- Mo₂Se₃Te [No. 156], under biaxial strain of +0.5% in the (0001) plane: GW (G0W0 from PBE) calculated direct gap E_g,dir 1.425 eV; vs experiment: Mo2Se3Te (alloy, P63/mmc): optical gap 1.42 eV (1 layer, photoluminescence peak)
- alpha-sodium aluminum dioxide, uniaxial strain ε = +1% along [11̄00]: PBE0@PBE calculated direct gap E_g,dir 7.118 eV